Calculated properties

With r²SCAN+rVV10, we obtain for Mg9Bi8 (R3m) a calculated E$_{g}$^dir of 0.36 eV.
Calculations on orthorhombic K$_{2}$O$_{2}$Pd (Immm) with HSE yield a calculated E$_{g}$^dir of 3.51 eV.
Calculations on orthorhombic vanadium tetrafluoride (Fdd2) with r²SCAN+U+rVV10 yield a calculated E$_{g}$^dir of 1.56 eV.
Calculations on Ni5I2O12 (P1) with r²SCAN+rVV10 yield a calculated E$_{g}$^dir of 0.96 eV.
Calculations on orthorhombic AuInSe$_{2}$ (Ibam) with HSE yield a calculated E$_{g}$^dir of 2.10 eV.
Calculations on orthorhombic europium(II) metaborate (Fdd2) with r²SCAN yield a calculated E$_{g}$^dir of 0.26 eV.
With r²SCAN, we obtain for rhombohedral EuLiO$_{5}$Zn$_{3}$ (R3m) a calculated E$_{g}$^dir of 0.60 eV.
Calculations on monoclinic CoPO$_{4}$·H$_{2}$O (C2/c) (treated as non-magnetic) with r²SCAN+U yield a calculated E$_{g}$^dir of 1.84 eV.
With HSE, we obtain for trigonal Pd$_{2}$Se$_{3}$Tl (P$\bar{3}$m1) a calculated E$_{g}$^dir of 0.43 eV.
With HSE, we obtain for LiGaS2 (Pna21) a calculated E$_{g}$^dir of 4.30 eV. Measurements on LiGaS2 (Pna21) find an optical gap of 4.02 eV (at 80 K, from a Tauc plot of absorption, on a single crystal).
Calculations on triclinic Hg$_{3}$O$_{6}$Re (P$\bar{1}$) with r²SCAN+rVV10 yield a calculated E$_{g}$^dir of 1.17 eV.
Calculations on tetragonal thallium(I) orthovanadate (I$\bar{4}$2m) with HSE yield a calculated E$_{g}$^dir of 2.64 eV.
With HSE, we obtain for cubic arsenic trioxide a calculated E$_{g}$^dir of 5.47 eV. Measurements on it find a band gap of 4.0 eV (senarmontite type).
With HSE, we obtain for elpasolite Cs$_{2}$F$_{6}$KV a calculated E$_{g}$^dir of 3.52 eV.
With HSE, we obtain for rhombohedral BiKO$_{6}$Ti$_{2}$ (R3) a calculated E$_{g}$^dir of 4.12 eV. Experiment gives K0.5Bi0.5TiO3 (alloy, P4mm) an optical gap of 3.01 eV (ceramic, direct, (αhν)^2 plot, UV-visible Tauc plot).
Calculations on orthorhombic BaCu$_{2}$Se$_{4}$Ti (Pbcm) with HSEsol yield a calculated E$_{g}$^dir of 2.05 eV, a density ρ of 5.41 g/cm³ and an energy relative to competing phases of 6 meV per atom.